Li4CdN2 [C2/m], -2.4% biaxial strain in the (0001) plane | DFT (LDA) | volume: 10.2 Å³ per atom
MoWS₂Se₂ [R3m] | r2SCAN+D3(BJ) | energy of formation: -0.84 eV per atom
Zr2CrWTa4C8 [P-1] | DFT-HSE06 | theoretical band gap: 0.00 eV
IrCs₂Br₅ [P4/mmm] | DFT-r2SCAN (remark: doubtful) | spin polarisation near the Fermi level: -42.47 % | largest spin moment on one atom: 0.164 μB
IrCoV₂Si₂ [P4̄m2], -2% strain applied along the [110] axis | DFT-HSE06 | theoretical band gap: 1.07 eV
InCs₂F₅ [P4/mmm] | DFT-PBEsol | shear modulus (Hill average): 10.96 GPa | Young's modulus (Hill average): 28.04 GPa | elastic constant C11: 31.23 GPa | elastic constant C12: 5.50 GPa | elastic constant C13: 13.01 GPa
Pd₁₀VNb [C2/m] | DFT-PBEsol | net moment: 0.08 μB per atom
NbN [Fm-3m] | MS-B86bl | mean Fermi velocity: 9.100 10⁵ m/s
Ba2GdSbO6 [Fm-3m] | DD-r2SCANH | theoretical band gap: 6.55 eV [experimental value: band gap = 4.46 eV (UV-Vis reflectance)]
C28H20N2O2S2 [P21/c], at 1.5 GPa | r2SCAN+D3(BJ) (remark: without LO-TO splitting) | top optical phonon: 3259 cm⁻¹
C₁₆H₁₁BrO [P1] | HSE06+BSE | binding energy of the lowest direct exciton: 1.842 eV | energy of the lowest bright exciton: 2.288 eV
CdPb₃S₄ [Pmm2] | MS0 (remark: doubtful) | mean electron mass: 0.35 electron masses
C4H20B4Cl2N2O6 [P-1], at 3 GPa | r2SCAN+D3(BJ)-ATM+SOC (remark: doubtful) | hole mass (harmonic mean over directions): 5.420 m_e
InRb₂Br₄Cl [I4mm] | DFT-PBEsol | energy of formation: -1.49 eV per atom
HgNiC₆N₆ [Fm3̄m] | DFT-PBEsol | hole mass (harmonic mean over directions): 1.108 m_e | shear modulus (Hill average): 5.57 GPa | Young's modulus (Hill average): 16.10 GPa | elastic constant C11: 61.37 GPa | elastic constant C12: 42.90 GPa
D022-GaMn₃ [I4/mmm] | DFT-PBEsol (remark: not the ground state) | energy of formation: -0.03 eV per atom